[DFT-HSE06] KLiCu2Br4 in I222, +0.5% uniaxial strain along [010]: mean atomic volume = 30 A^3/atom
[DFT-PBEsol] Mg3Sc4Ta in P4/mmm, tetragonal: elastic stiffness c33 = 75.33 GPa, elastic stiffness c44 = 54.12 GPa, Poisson's ratio (Hill) = 0.274, speed of sound (longitudinal, polycrystalline) = 4.952 km/s, polycrystalline transverse sound velocity = 2.762 km/s, elastic Debye temperature θ_D = 327.1 K
[DFT (LDA)] magnesium metastannate (MgSnO3) in C2/m, monoclinic (remark: doubtful: it includes the strain energy of another functional's geometry): E_f = -2.4 eV atom⁻¹
[DFT-r2SCAN] PbCd4SeTe4 in I4/mmm, on the lattice of PbSn4SeTe4 (remark: without LO-TO splitting): top zone-centre optical mode = 105 cm-1
[DFT-r2SCAN] galena (PbS) in Fm-3m, -0.5% uniaxial strain along [110]: mean atomic volume = 27 A^3/atom; vs expt.: unstrained PbS (Fm-3m): volume 26.06 Å³/atom (250 K, diffraction)
[vdW-DF-cx] HfGaAl in P4/nmm, tetragonal: E_f = -0.4 eV atom⁻¹
[DFT-HSE06] AlIn4P4Sb in P1, triclinic: mean atomic volume = 26 A^3/atom
[DFT-PBEsol] Mg2HgZnS4 in P3m1, trigonal, 4 GPa: mean atomic volume = 21 A^3/atom
[WC] Mg3ZnO4 in P4/nmm, tetragonal: calculated E_g = 2.6 eV
[evGW@r2SCAN] LaAlTe2 in Pm, monoclinic, -2.4% [001] uniaxial strain: calculated minimum vertical band gap = 0.923 eV
[DFT-HSE06] C54 TiSi2 in Fddd, +1.2% uniaxial strain along [001]: calculated E_g = 0.0 eV; vs expt.: unstrained TiSi2 (face-centred orthorhombic, Fddd): band gap 0 eV (a metal, no gap)
[DD-RSH-CAM+SOC] Li2CsI3 in P-4m2, tetragonal, 4 GPa: calculated minimum vertical band gap = 5.769 eV
[SevenNet-l3i5 (machine-learned potential)] TiV4W in F-43m: wavenumber of the lowest-lying optical phonon at the Brillouin zone centre (negative if imaginary) = 105.4 cm-1
[DFT (LDA)] CaRuCuSi2 in I-4m2, tetragonal: mean atomic volume = 16 A^3/atom
[MACE-MPA-0 (machine-learned potential)] YScSb in P4/nmm, tetragonal: E_f = -0.9 eV atom⁻¹
[PBEsol+D3(BJ)] InSbS3 in Cmc2_1, orthorhombic, -1.2% [010] uniaxial strain: strain energy = 0.689 meV atom⁻¹, longitudinal stress in uniaxial tension (+) or compression (−) = -0.791 GPa
[r2SCAN+D3(BJ)] Mg8SeSTe6 in Pm (remark: doubtful: it includes the strain energy of another functional's geometry): E_f = -1.2 eV atom⁻¹
[DFT-r2SCAN] Sr4CaO5 in I4/m, tetragonal: mean atomic volume = 17 A^3/atom
[r2SCAN+D3(BJ)-ATM] LiCuIn2Te4 in I-42m, tetragonal (remark: without LO-TO splitting): top zone-centre optical mode = 350 cm-1
[DFT-HSE06] Ga3Al2PSb4 in R3m, rhombohedral: mean atomic volume = 27 A^3/atom
[r2SCAN-L] Ti4Ta4SiGe3 in Amm2: mean atomic volume = 17 A^3/atom
[DFT-r2SCAN] Mg4ZnS2Te3 in R3m: mean atomic volume = 28 A^3/atom
[DFT-PBEsol] Ti2CuB2 in P4/mbm, tetragonal (remark: without LO-TO splitting): top zone-centre optical mode = 777 cm-1
[DFT-PBEsol] Ag2TlBiI4Br2 in P1: electron effective mass m* = 0.42 m_e
[HSE12] platinum disulfide (PtS2) in Fd-3m, cubic: calculated minimum vertical band gap = 2.509 eV
[MACE-MPA-0 (machine-learned potential)] In2ScAl2N5 in R3m, rhombohedral: E_f = -0.8 eV atom⁻¹
[r2SCAN+SOC] Ta8CuRuRh2 in I4/mmm, tetragonal: mean atomic volume = 17 A^3/atom
[BLYP] VFe2 in I4/mmm, tetragonal (remark: doubtful): E_f = -0.1 eV atom⁻¹
[rev-vdW-DF2] K5ClI4 in Immm, orthorhombic: mean atomic volume = 41 A^3/atom
[RPA@PBEsol] Mn9Co2Pt in P-3m1 (remark: doubtful: it includes the strain energy of another functional's geometry): alloy formation enthalpy from the Pm-3m parent compounds Mn3Co and Mn3Pt = 4.154 meV atom⁻¹
[PET-OMAD-S (machine-learned potential)] TiSb2Rh9 in P-3m1, trigonal, same cell size and shape as TiV2Rh9 (remark: without LO-TO splitting): top zone-centre optical mode = 285 cm-1
[DFT-r2SCAN] BaCdOSe in P6_3mc, hexagonal, -0.75% (0001) biaxial strain: static dielectric constant ε_0 = 11